Calculated properties

Crystal; Symmetry; System; Method; Remark; Result; measured
InGaS₃; Cm, #8; (010) facet, 7.7-Å-thick slab; DFT (PBEsol); -; electron affinity (EA) 4.4 eV; -
corundum-type In2O3; R-3c; (0001) surface, 9.7 Å film; DFT (PBEsol); -; "nearest-neighbor distance averaged over all atoms 2.083 Å; vertical distance between the film's topmost and bottommost nuclei 7.376 Å; shortest interatomic distance d_min 1.994 Å"; -
ordered W₀.₅Mo₀.₅S₂; -; free-standing 2D crystal; DFT (PBE); -; valence band maximum below the vacuum level 5.8 eV; -
α-Bi2Pd; C2/m; (010) surface, 8.7 Å film; DFT (PBE); -; calculated bandgap energy 0.0 eV; bulk Bi2Pd (C2/m): band gap = 0 eV (a metal, no gap)
Ti₅Nb₂N₇; C2/m, #12; Va_Ti⁰ center (site 1 of 3), 42-site supercell; DFT (PBE); -; near-Fermi-level density of states (DOS, window half-width ≈ 0.4 eV) 0.410 states/eV per atom; -
Cu2SeBr; R3m; (11-20) surface, 7.7 Å film; MACE-MPA-0 (machine-learned potential); -; surface formation energy 0.2 J m-2; -
CuAl₇; P2/m, #10; Pb_Al center (site 2 of 5), 1/28 substitution; PBE+D3(BJ); doubtful: it includes the strain energy of another functional's geometry; energy of substitution 1.6 eV; -
FeBiSbTe₄; R3m, #160; free-standing 2D crystal, 1L; rev-vdW-DF2; -; magnetic moment per atom 0.6 μB/atom; -
RbKAs₂F₁₂; P1̄, #2; -; DFT (PBEsol); -; "cell length a 4.998 Å; lattice constant b 5.001 Å; c-axis lattice parameter 10.03 Å"; -
MgCdZnO₃; P3m1, #156; -1% biaxial strain in the (0001) plane; DFT (PBEsol); -; "cell length a 3.068 Å; c-axis lattice parameter 7.762 Å"; -
ordered AlP₀.₂As₀.₈; R3m, #160; As_Al⁰ center (site 2 of 5), 40-site supercell; DFT (PBEsol); doubtful; "net spin magnetization integrated over the cell 0.189 μ_B; largest atomic spin magnetic moment 0.018 μ_B"; -
insoluble anhydrite (CaSO₄); -; (100) facet, 7.0-Å-thick slab; DFT (r2SCAN); -; "nearest-neighbor distance averaged over all atoms 1.621 Å; vertical distance between the film's topmost and bottommost nuclei 5.816 Å; shortest interatomic distance d_min 1.455 Å"; -
ordered Sr₀.₂₅Ca₀.₇₅O; R3̄m, #166; -; DFT (PBEsol); -; heat of formation -3.0 eV/atom; -
TiBr₃Cl; P2, #3; -; PBE+D3(BJ); -; "crystallographic density Dx 3.788 g cm⁻³; nearest-neighbor distance averaged over all atoms 2.387 Å; cell length a 6.097 Å; lattice constant b 7.635 Å; c-axis lattice parameter 6.306 Å; conventional unit cell angle β 105.3 degrees"; -
α-quartz GeO₂; P3₂21, #154; N_O center, 5.56% N-doped; DFT (PBEsol); -; "net spin magnetization integrated over the cell 1 μ_B; largest atomic spin magnetic moment 0.308 μ_B"; -
BaSrHf2O6; Imm2; -; DFT-LDA; -; average volume per atom 14 Å³ per atom; -